Simulation summary

At the HISS level, NaCl-type uranium monobismuthide shows a V/N of 35.3 Å³ per atom. As measured, it has a volume of 32.22 Å³/atom (diffraction). According to rev-vdW-DF2, TaPtSe4 in No. 10 has a V/N of 22.6 Å³ per atom. At the PBEsol level, WMnAs in P4/nmm (remark: not the ground state) shows a V/N of 15.2 Å³ per atom. According to PBEsol, U2Nb in No. 139 has a V/N of 19.1 Å³ per atom. At the PBEsol level, TiVO4 in No. 47 shows a V/N of 10.0 Å³ per atom. According to LDA, cobalt monoselenide (CoSe) in No. 225 has a V/N of 14.0 Å³ per atom. In experiments on CoSe (P63/mmc), the volume is 15.12 Å³/atom (diffraction). At the PBEsol level, La2YAlO6 in No. 87 shows a V/N of 12.8 Å³ per atom. According to PBEsol, CsLiZrF6 in P312 (+3% biaxial strain in the (0001) plane) has a V/N of 19.1 Å³ per atom.